{"compound": "CaSn2Sb", "space_group": "P4/mmm", "system": "-3% biaxial strain in the (001) plane", "method": "LDA", "remark": "without LO-TO splitting", "highest Γ-point phonon frequency [cm⁻¹]": 202}
{"compound": "Sn3SeS5", "space_group": "R3", "method": "r²SCAN+D3(BJ)", "remark": "without LO-TO splitting", "highest Γ-point phonon frequency [cm⁻¹]": 336}
{"compound": "P2Te5", "space_group": "Fdd2", "method": "PBEsol", "remark": "without LO-TO splitting", "highest Γ-point phonon frequency [cm⁻¹]": 306}
{"compound": "Zn2CdMgS4", "space_group": "R3m", "system": "-3.6% uniaxial strain along [11-20]", "method": "r2SCAN", "remark": "without LO-TO splitting", "highest Γ-point phonon frequency [cm⁻¹]": 390}
{"compound": "CaNaAt3", "space_group": "P6_3/mmc", "method": "r2SCAN", "remark": "without LO-TO splitting", "highest Γ-point phonon frequency [cm⁻¹]": 228}
{"compound": "Sc4HgAs4Se", "space_group": "R3m", "method": "PBEsol", "remark": "without LO-TO splitting", "highest Γ-point phonon frequency [cm⁻¹]": 295}
{"compound": "RhV", "space_group": "Cmmm", "system": "+0.8% uniaxial strain along [001]", "method": "HSE06", "remark": "without LO-TO splitting", "highest Γ-point phonon frequency [cm⁻¹]": 366}
{"compound": "monoclinic Ag2CO3", "method": "PBEsol", "remark": "without LO-TO splitting", "highest Γ-point phonon frequency [cm⁻¹]": 1496}
{"compound": "Ag2SrO2", "space_group": "I4_1/amd", "method": "r²SCAN+D4", "remark": "without LO-TO splitting", "highest Γ-point phonon frequency [cm⁻¹]": 543}
{"compound": "Sn2NbZrSb2", "space_group": "P4mm", "method": "r2SCAN", "remark": "without LO-TO splitting", "highest Γ-point phonon frequency [cm⁻¹]": 218}
{"compound": "MnP-type IrSi", "space_group": "Pnma", "method": "r2SCAN", "remark": "without LO-TO splitting", "highest Γ-point phonon frequency [cm⁻¹]": 440}
{"compound": "Ge2Zn3O5", "space_group": "Cm", "method": "HSE06", "remark": "without LO-TO splitting", "highest Γ-point phonon frequency [cm⁻¹]": 680}
{"compound": "Al2NiTa", "space_group": "P4/mmm", "method": "PBEsol", "remark": "without LO-TO splitting", "highest Γ-point phonon frequency [cm⁻¹]": 354}
{"compound": "NbBiO4", "space_group": "Cmc2_1", "system": "+2.25% uniaxial strain along [010], other dimensions held", "method": "r2SCAN", "remark": "without LO-TO splitting", "highest Γ-point phonon frequency [cm⁻¹]": 880, "observed": "unstrained NbBiO4 (Pnna): highest zone-centre phonon = 894 cm⁻¹ (powder, Raman scattering at room temperature)"}
{"compound": "ZrHfO4", "space_group": "Cmmm", "method": "r2SCAN", "remark": "without LO-TO splitting", "highest Γ-point phonon frequency [cm⁻¹]": 796}
{"compound": "epsilon-Bi2O3", "space_group": "Pccn", "method": "r2SCAN", "remark": "without LO-TO splitting", "highest Γ-point phonon frequency [cm⁻¹]": 612}